[HSE06] ordered Al₀.₅Ga₀.₅N (space group R3m), 2/2 SL: computed E_gap = 3.92 eV
[B3PW91] GaBiAl2O6 (space group R3), 2 + 2 superlattice: computed E_gap = 3.96 eV
[HSE06] ErPS₄ (space group I4₁/amd): computed E_gap = 0.00 eV
[HSE06] Hf₄Fe₃Ir (space group P4/mmm): computed E_gap = 0.00 eV
[HSE06+D3] Po3Bi2, sheet, two layers, turned 180°, Po over a deeper Po: computed E_gap = 0.44 eV
[HSE06] Ir2SnGe (space group P-6m2), 1 + 1 superlattice: computed E_gap = 0.00 eV
[HSE06] In₂O (diindium monoxide), atomically thin sheet, bilayer, 0° twist, In over deeper-lying In: computed E_gap = 0.00 eV
[HSE12s] ZnSnO₃ (zinc tin trioxide), atomically thin sheet, bilayer, 180° twist, O above subsurface O: computed E_gap = 0.45 eV
[r²SCANh] GdLuO₃ (space group P-3m1), 2/2 SL: computed E_gap = 5.51 eV
[LDA] Ru₃Co₂Ni (space group P3m1): computed E_gap = 0.00 eV
[HSE06] Ga₂BiSb (space group P-4m2), 4/4 SL: computed E_gap = 0.00 eV
[PBEsol] Ga₂AlInPAs₃ (space group Pm), 3/3 SL: computed E_gap = 0.40 eV
[PBEsol] In₃GaTeSeS₂ (space group Pm), 1/1 SL: computed E_gap = 0.73 eV
[HSE06] RhAuCd₂In₂ (space group P4mm), 3/3 SL: computed E_gap = 0.00 eV
[PBEsol0] In₂GaAlAs₄ (space group Cm): computed E_gap = 1.51 eV
[r2SCAN] LiHg2InSe2S2 (space group C2), 1 + 1 superlattice: computed E_gap = 0.97 eV
[rMS-RPBEl] Ti4CO2N (space group P4/mmm), 2 + 2 superlattice: computed E_gap = 0.00 eV
[PBEsol+D3] AsPTe₂S₄ (space group P1), 1/1 SL: computed E_gap = 0.77 eV
[HSE06] SnTe2 (space group P63mc): computed E_gap = 0.00 eV
[HSE06] Hf₂Ti₂Te₃Se₃ (space group P-1), 2/2 SL: computed E_gap = 0.00 eV
[HSE06] Nb₂Cr₃Co (space group R-3m): computed E_gap = 0.00 eV
[HSE06] YSeS (space group Pmmm), 1 + 1 superlattice: computed E_gap = 1.01 eV
[LDA] WMoP₂Br₂ (space group P3m1): computed E_gap = 0.00 eV
[LDA] ZnIn₂GeAs₂P₂ (space group Fmm2), 1/1 SL (remark: doubtful: the gap is so narrow that the bands may be crossed or inverted): computed E_gap = 0.06 eV
[M11] delafossite copper(I) gallium oxide (space group R-3m): computed E_gap = 8.92 eV [experiment: band gap = 2.55 eV (powder, optical absorption)]
[TASK] In₂Ga₂P₂AsSb (space group C2), 1/1 SL: computed E_gap = 1.14 eV
[r2SCAN] Cs₂LaScCd₂S₆ (space group Amm2), 2/2 SL: computed E_gap = 2.56 eV
[TM] CeIrSi (space group I4₁md): computed E_gap = 0.00 eV
[HSEsol] Hf₃Nb₃Sn₂ (space group R-3), 2/2 SL: computed E_gap = 0.00 eV
[PBEsol] CsNaZn₂P₂ (space group P4mm): computed E_gap = 0.55 eV
[HSE06] MgAg2SnTe4 (space group P-42m): computed E_gap = 0.20 eV
[HISS+SOC] VPdIr₄ (space group C2/m): computed E_gap = 0.00 eV